Calculations on BaSb3 (P2_1/c, #14) (-1.2% biaxial strain in the (001) plane) with PET-MAD-S 1.6 (machine-learned potential) yield a volume per atom of 36 Å³/atom.

With PET-OMat-S (machine-learned potential), we obtain for Al3As8Ga5 (Cm, #8) (at 4 GPa) a volume per atom of 22 Å³/atom.

Calculations on MnPt7Si2 (I4/mmm, #139) with PBEsol yield a volume per atom of 15 Å³/atom.

With PBEsol+D3(BJ), we obtain for CdHgSe6Zn4 (P3m1, #156) a volume per atom of 24 Å³/atom.

Calculations on KSc2NbO6 (R3) with MACE-MPA-0 (machine-learned potential) yield a volume per atom of 13 Å³/atom.

With SevenNet-l3i5 (machine-learned potential), we obtain for GaSb2Se (C2/m, #12) (started as C2/m) a volume per atom of 34 Å³/atom.

With OFR2, we obtain for As2Cd6Sr (P4/mmm, #123) (at 3 GPa) a volume per atom of 22 Å³/atom.

With PBEsol, we obtain for AlAs2In4P3 (Imm2, #44) a volume per atom of 25 Å³/atom.

Calculations on N2TiW (P3m1, #156) with MACE-MPA-0 (machine-learned potential) (remark: doubtful: it relaxed to a cell whose proportions differ from the given one's by over 8%) yield a volume per atom of 12 Å³/atom.

Calculations on GdOH (R-3m) (-1.5% biaxial strain in the (0001) plane) with r2SCAN yield a volume per atom of 13 Å³/atom.

With MACE-MPA-0 (machine-learned potential), we obtain for Ge5Si3 (R3m, #160) (-1.5% biaxial strain in the (0001) plane) a volume per atom of 22 Å³/atom.

With r2SCAN, we obtain for Hf2Nb2WC5 (R-3m) a volume per atom of 11 Å³/atom.

With r2SCAN, we obtain for Co2PdGeSi2 (P4/mmm) (at 6 GPa) a volume per atom of 12 Å³/atom.

Calculations on LaLuAl2O6 (P4/mmm) (at 3 GPa) with r2SCAN yield a volume per atom of 10 Å³/atom.

With optPBE-vdW, we obtain for sodium cyanide (Cc, #9) (at 0.5 GPa) a volume per atom of 16 Å³/atom.

With HSE06, we obtain for NiTi (P-3, #147) a volume per atom of 13 Å³/atom. In the lab, it shows a volume of 13.66 Å³/atom (diffraction).

With r2SCAN, we obtain for Au2GaMg2 (Immm, #71) (+1% biaxial strain in the (010) plane) a volume per atom of 19 Å³/atom.

With r2SCAN+rVV10, we obtain for CuNi2Sn (P4/mmm, #123) a volume per atom of 13 Å³/atom. In the lab, CuNi2Sn (Fm-3m) shows a volume of 13.05 Å³/atom (diffraction).

With optB86b-vdW, we obtain for Ba2SnGeO6 (P4/mmm) a volume per atom of 13 Å³/atom.

Calculations on pre-perovskite PbTiO3 (I4/m) with PET-OMAD-S (machine-learned potential) yield a volume per atom of 15 Å³/atom. Experimentally, it has a volume of 14.65 Å³/atom (293 K, diffraction).

Calculations on Al5Ga3Sb4As4 (Cm) with PBEsol yield a volume per atom of 26 Å³/atom.

With PET-MAD-S 1.6 (machine-learned potential), we obtain for Ir2Ta (P6_422, #181) a volume per atom of 16 Å³/atom.

With PBEsol, we obtain for AGSe (P-4m2, #115) a volume per atom of 24 Å³/atom. When AgGaSe2 (I-42d) is measured, the volume is 24.26 Å³/atom (diffraction).

Calculations on C7H5As (Pc, #7) with rVV10 yield a volume per atom of 12 Å³/atom.